compound; space group; system; theory; remark; result; experimental value
trigonal TaSn4S7Se3; No. 156; In-on-Sn substitution (site 3 of 4), on 1 of 12 sublattice sites; DFT-LDA; doubtful: it includes the strain energy of another functional's geometry; ΔE_sub 0.16 eV; -
Y2Hf2N3; C2/m; (001) surface, 5.5 Å film; SevenNet-0 (machine-learned potential); -; surface energy γ 0.99 J m⁻²; -
triclinic Ca4MnCoTa2O12; No. 2; -; HSE06 hybrid DFT; -; largest local magnetic moment (spin contribution) 2.975 Bohr magnetons; -
rhombohedral Co3Pd2Ni3; No. 160; -; EAM (force field); -; "C44 50.68 GPa; Poisson's ratio (Hill) 0.341; longitudinal wave velocity of the polycrystalline aggregate 4.975 km s⁻¹; isotropic aggregate V_S 2.447 km s⁻¹; Debye temperature from elastic wave velocities 355.3 K"; -
orthorhombic Rb2PdF2Cl2; No. 25; neutral interstitial Cl, simulation box of 28 atoms; rVV10; -; "net spin magnetic moment per cell 0.999 Bohr magnetons; largest local magnetic moment (spin contribution) 0.238 Bohr magnetons"; -
monoclinic K2YSbS4; No. 10; neutral Sb antisite on the S site (next to 2 Sb and 1 Y), simulation box of 32 atoms; HSE06 hybrid DFT; -; "calculated largest eigenvalue gap in the neighborhood of the Fermi level 1.849 eV; calculated E_LUMO − E_HOMO 0.101 eV; net spin magnetic moment per cell 1 Bohr magnetons; largest local magnetic moment (spin contribution) 0.175 Bohr magnetons"; -
Hf2ZrTiSe8; -; two-dimensional (2D) nanosheet; HSE12; -; IP 6.20 eV; -
tetragonal MnPd5Bi; No. 123; neutral Pd antisite on the Mn site, relative to the pure elements, supercell of 28 atoms; SevenNet-0 (machine-learned potential); -; ΔE_f 0.61 eV; -
trigonal Hf3S4Se2; No. 157; neutral S antisite on the Se site, simulation box of 27 atoms; v2-sregTM; -; "calculated largest eigenvalue gap in the neighborhood of the Fermi level 1.075 eV; calculated E_LUMO − E_HOMO 1.075 eV"; -
tetragonal Pt2PdAl; No. 127; Zn-on-Al substitution, on 1 of 8 sublattice sites; MS-PBEl; -; near-Fermi-level density of states (DOS, window half-width ≈ 0.4 eV) 0.592 states/eV per atom; -
cubic MgInGa4O8; No. 216; -; DFT (PBEsol); -; "near-Fermi-level density of states (DOS, window half-width ≈ 0.4 eV) 0.091 states/eV per atom; alloy formation enthalpy from the F-43m parent compounds MgGa5O8 and MgIn5O8 -2.375 meV/atom"; -
V3Ru2Fe2; -; (0001) slab, thickness ≈ 12 Å, indices referred to the ordered cell, Cu substituted for the outermost Fe; DFT (PBEsol); -; work function Φ 4.40 eV; -
monoclinic Ti2Ru4PtAl3; No. 8; Zn-on-Al substitution (next to 3 Al, 8 Ru and 3 Ti), on 1 of 9 sublattice sites; r²SCAN+SOC; doubtful: it includes the strain energy of another functional's geometry; ΔE_sub 1.78 eV; -
tetragonal Sc4CoNi3; No. 123; -; r2SCAN meta-GGA; "doubtful; without LO-TO splitting"; highest-frequency Γ mode without LO–TO splitting 303 cm⁻¹; -
tetragonal Sc4AgZn5; No. 123; -; r²SCAN+SOC; -; calculated bandgap energy 0.00 eV; -
AsP3; -; Pb substituting for As in a sheet, 1 in 12; r²SCAN+rVV10; doubtful; IP 5.47 eV; -
tetragonal Cs4Cl3Br; No. 139; neutral Cs vacancy defect (next to 2 Br and 4 Cl), simulation box of 32 atoms; DFT-LDA; doubtful: the moment doesn't fit the electron count, so bands are partly filled on this k-mesh; "net spin magnetic moment per cell 0.753 Bohr magnetons; largest local magnetic moment (spin contribution) 0.119 Bohr magnetons"; -
orthorhombic Pd3Bi(100); No. 51; 21.1-Å-thick slab; r2SCAN meta-GGA; -; surface energy γ 0.95 J m⁻²; -
rhombohedral Hf5ZrS3; No. 146; -; PET-MAD-S 1.6 (machine-learned potential); -; bulk elastic modulus 125 GPa; -
3R β-CuCNS; No. 160; Ge-on-Cu substitution, on 1 of 16 sublattice sites; DFT (PBEsol); -; "calculated largest eigenvalue gap in the neighborhood of the Fermi level 1.244 eV; calculated E_LUMO − E_HOMO 0.000 eV"; undoped CuCNS (beta, hexagonal (rhombohedral), R3m): band gap = 3.6 eV (powder, UV-visible absorption)
monoclinic In5Ga3Te4Se4; No. 8; neutral In vacancy defect (site 5 of 5), simulation box of 48 atoms; optB88-vdW; doubtful: the moment doesn't fit the electron count, so bands are partly filled on this k-mesh; "net spin magnetic moment per cell 0.561 Bohr magnetons; largest local magnetic moment (spin contribution) 0.098 Bohr magnetons"; -
orthorhombic WMo5Ir4Pt2; No. 25; neutral W antisite on the Pt site (site 1 of 2), simulation box of 48 atoms; DFT (PBEsol); -; near-Fermi-level density of states (DOS, window half-width ≈ 0.4 eV) 0.672 states/eV per atom; -
tetragonal ScMnPb; No. 129; -; optB88-vdW; -; "near-Fermi-level density of states (DOS, window half-width ≈ 0.4 eV) 0.919 states/eV per atom; spin polarization near the Fermi level -25.70 %; largest local magnetic moment (spin contribution) 3.525 Bohr magnetons"; -
MgAg3Zn3; -; (0001) slab, around 9 Å in thickness, indices relative to the ordered structure's axes; vdW-DF; -; calculated bandgap energy 0.00 eV; -